beta-bismuth monoiodide (C2/m), +1% biaxial strain in the (100) plane by r²SCAN+D3(BJ) -> volume 41.3 Å^3/atom; vs measured: unstrained BiI (C2/m): volume 39.78 Å³/atom (diffraction)
ordered Ta0.5Nb0.5Co3 (P4/mmm), -1.2% biaxial strain in the (100) plane by LDA -> volume 11.1 Å^3/atom
Si2CGe (R3m) by r2SCAN -> volume 15.9 Å^3/atom
NiCo2Si6 (P-3m1), +2.4% uniaxial strain along [0001] by MACE-MPA-0 (machine-learned potential) -> volume 13.2 Å^3/atom
rock-salt ScN (Fm-3m), +3.6% biaxial strain in the (001) plane by PET-OMat-S+D3(BJ) (machine-learned potential) -> volume 11.8 Å^3/atom; vs measured: unstrained ScN (Fm-3m): volume 10.94 Å³/atom (diffraction)
Cu3Ni (Cmmm), at 3 GPa by r2SCAN -> volume 11.0 Å^3/atom
brookite titanium dioxide, +0.5% biaxial strain in the (001) plane by Buckingham (force field) -> volume 10.6 Å^3/atom; vs measured: unstrained TiO2 (Pbca): volume 10.72 Å³/atom (diffraction)
Cu2O (cuprous oxide) (Pn-3m) by PBEsol+SOC -> volume 12.5 Å^3/atom; vs measured: volume 12.97 Å³/atom (diffraction)
KCoF3 (P4/mmm), -2% uniaxial strain along [100] by AM05 -> volume 13.3 Å^3/atom; vs measured: unstrained KCoF3 (Pm-3m): volume 13.49 Å³/atom (diffraction)
NiCo3Fe2 (Cm), +0.75% biaxial strain in the (100) plane by SevenNet-0 (machine-learned potential) -> volume 11.0 Å^3/atom
zinc-blende ZnTe by PBEsol -> volume 28.0 Å^3/atom; vs measured: volume 28.22 Å³/atom (diffraction)
Mo2HfN3 (P-6m2) by SevenNet-l3i5 (machine-learned potential) -> volume 10.7 Å^3/atom
In3AlSb2As2 (C2), -1.6% biaxial strain in the (100) plane by MACE-MPA-0+D3(BJ) (machine-learned potential) -> volume 29.5 Å^3/atom
MnTe (R-3m) by PBEsol -> volume 22.7 Å^3/atom; vs measured: MnTe (P63/mmc): volume 24.89 Å³/atom (diffraction)
Cd8Cr4Lu (I4/mmm) by PBE -> volume 20.5 Å^3/atom
Cd2ScKF8 (Cm), +0.75% uniaxial strain along [010] by PBE -> volume 19.5 Å^3/atom
Ti2SiGe (Pmmm), at 15 GPa by PBE -> volume 13.9 Å^3/atom
ordered InP0.8As0.2 (Imm2), -1.5% uniaxial strain along [010] by PBE+D4 -> volume 26.2 Å^3/atom
Bi2Pd (Pnnm) by PBE -> volume 28.0 Å^3/atom; vs measured: Bi2Pd (I4/mmm): volume 24.46 Å³/atom (diffraction)
ordered Sn0.5Si0.5Pb2 (P3m1), at 3 GPa by PET-MAD-S 1.6 (machine-learned potential) -> volume 34.0 Å^3/atom
CuAgCeGe2 (I-4m2), -1% biaxial strain in the (001) plane by PBE -> volume 19.1 Å^3/atom
ordered In0.5Al0.5N (P3m1), -1% biaxial strain in the (11-20) plane by PBE -> volume 13.2 Å^3/atom
VZn2MnF10 (P21/c) by PBE+U -> volume 13.4 Å^3/atom
ordered WS0.75Se1.25 (P3m1) by PET-OMat-S+D3(BJ) (machine-learned potential) -> volume 19.0 Å^3/atom
AuPt (P-6m2) by PBE -> volume 16.9 Å^3/atom
WHfO5 (Pmn21) by PET-OMat-S (machine-learned potential) -> volume 14.6 Å^3/atom
bcc titanium by spline MEAM (force field) -> volume 17.5 Å^3/atom; vs measured: volume 17.68 Å³/atom (298 K, diffraction)
GaAlNAs (P1), Cm order with 67% unlike pairs by PBEsol -> volume 16.3 Å^3/atom
ordered Ge0.125Si0.875 (Pm), +1.2% uniaxial strain along [001] by PET-MAD-S 1.6 (machine-learned potential) -> volume 20.6 Å^3/atom
Ir5Ce (P6/mmm), at 10 GPa by PBEsol -> volume 16.5 Å^3/atom; vs measured: Ir5Ce (P6/mmm) at ambient pressure: volume 17.43 Å³/atom (diffraction)
Cd3ZnSeTe3 (R3m), at 1.5 GPa by Stillinger-Weber (force field) -> volume 30.0 Å^3/atom
NbScSr2O6 (Amm2) by PBE -> volume 13.8 Å^3/atom